Simulation summary

formula  space group  functional  remark  result  experiment
tetragonal Al8Ge  I4/mmm, no. 139  OFR2  doubtful: it includes the strain energy of another functional's geometry  enthalpy of formation 0.06 eV per atom  -
monoclinic ordered Ge0.25Si0.75O2  C2/m, no. 12  B3LYP  -  calculated direct gap E_g,dir 6.414 eV  -
pyrite-type SiP2  Pa-3  r²SCAN  -  length of lattice vector a 5.726 Å; mass density 3.186 g/cm³; nearest-neighbor distance averaged over all atoms 2.237 Å  a = 5.691 Å (diffraction)
Ti7VC4  R3m  MACE-MPA-0 (machine-learned potential)  -  G_H 60.92 GPa; E_VRH 158.9 GPa; elastic stiffness constant C11 253.3 GPa; elastic stiffness constant C12 92.16 GPa; elastic stiffness constant C13 70.36 GPa; elastic stiffness constant C33 246.8 GPa  -
rhombohedral HfGe3Si2N8  R3m, no. 160  r²SCAN  -  hole effective mass m_h* harmonically averaged over directions 0.693 m₀  -
γ-iron disilicide  -  GW (G0W0 from PBE)  -  DOS within ~0.2 eV of E_F 0.911 states/eV per atom; average Fermi velocity 4.072 10⁵ m/s  -
cubic ScHfIrAg  F-43m, no. 216  MACE-MPA-0 (machine-learned potential)  -  cell volume per atom 18.4 Å³ per atom  -
ThCr2Si2-type SrCo2Si2  -  HSE12s  -  calculated band-gap energy 0.00 eV  -
trigonal InCdBiBr6  P312, no. 149  r²SCAN  -  enthalpy of formation -1.01 eV per atom  -
monoclinic ordered InP0.5As0.5  C2/m, no. 12  TPSSh  -  calculated direct gap E_g,dir 0.797 eV  -
orthorhombic lutetium orthotantalate (LuTaO4)  Cmc21, no. 36  PBEsol  -  calculated direct gap E_g,dir 3.790 eV  -
monoclinic In5PAs2Sb2  C2/m, no. 12  HSE06  -  DOS within ~0.2 eV of E_F 0.376 states/eV per atom  -